Compound	Space group	System	Functional	Remark	Result	experimental value
ordered Si0.125Ge0.875	P3m1	neutral Ge vacancy (site 3 of 7), 72-atom supercell	DFT-PBEsol	-	average outward breathing displacement of the defect's nearest neighbours -0.387 Å; maximum change in position of a host atom 0.402 Å	-
STeW	C2/m	nanosheet, 2-layer-thick film	rev-vdW-DF2	-	ionization potential 4.86 eV	-
CdO6Zn5	P3m1	Zn-site Cu (site 1 of 5), 1 out of 15	DFT-PBE	-	cell parameter a 3.326 Å; length of lattice vector c 16.30 Å; average distance from the dopant site to its 4 nearest neighbors 2.009 Å; relative variation of the volume per atom -0.117 %	-
InSe	Pnnm	(010) surface, 22.1 Å film	DFT-PBEsol	-	work function Φ 4.30 eV	InSe (R3m): work function 4.5 eV ((001) face, XPS secondary-electron cutoff)
Co3Cu	Pm-3m	-	MACE-MPA-0 (machine-learned potential)	-	shear modulus (VRH average) 88.85 GPa; Hill-averaged Young's modulus 229.7 GPa; highest phonon frequency at q = 0 for the cell used in the calculation 239.9 1/cm; ΔH_mix from the Fm-3m end members Co and Cu 124.4 meV per atom; Poisson's ratio (Voigt–Reuss–Hill average) 0.293; polycrystalline longitudinal sound velocity 5.828 km/s	-
RuFe2Ni	P4/mmm	-	DFT-PBEsol	doubtful: the cell is unstable against strain in DFT	elastic stiffness coefficient c11 238.2 GPa; elastic stiffness coefficient c12 256.4 GPa; elastic stiffness coefficient c13 160.0 GPa; elastic stiffness coefficient c33 330.7 GPa; elastic stiffness coefficient c44 134.1 GPa	-
Pb3SSeTe	P3m1	-	PET-OMAD-S (machine-learned potential)	-	cell volume per atom 29.1 A^3/atom	-
B4IrMn	Pmm2	-	DFT-PBE	-	bulk elastic modulus 286 GPa	-
IrRu(11-20)	P-6m2	6.8-Å-thick slab	DFT-PBE	-	surface energy σ 3.18 J/m²	-
ordered GeS0.5Se0.5	Pmc2_1	nanosheet, 2-layer-thick film	DFT (LDA)	doubtful	ionization potential 4.93 eV	GeS0.5Se0.5 (alloy, Pnma): ionisation energy 5.6 eV (XPS)
Ge2NiPd2Ru	P-4m2	-	DFT-PBEsol	-	elastic stiffness coefficient c33 302.5 GPa; elastic stiffness coefficient c44 36.93 GPa	-
HgNa2O2	I4/mmm	neutral Na antisite on the Hg site, 25-atom simulation cell, with respect to the elemental phases	PBE+D3(BJ)	doubtful: it includes the strain energy of another functional's geometry	formation energy E_f 0.77 eV	-
C3N6Na5	Im-3m	-	DFT-PBE	-	cell parameter a 7.277 Å	-
ordered Hg0.5Zn0.5O(11-20)	P3m1	8.3-Å-thick slab	PBE+D3	doubtful: it includes the strain energy of another functional's geometry	surface energy σ 0.91 J/m²	-
CoScSi(010)	Pnma	8.0-Å-thick slab	DFT-PBE	-	nearest-neighbor distance averaged over all atoms 2.374 Å; extent of the slab's atomic coordinates along the surface normal 6.138 Å; shortest interatomic contact 2.234 Å	-
CoMnNi2(110)	F-43m	7.9-Å-thick slab	MACE-MPA-0 (machine-learned potential)	-	surface energy σ 1.78 J/m²	-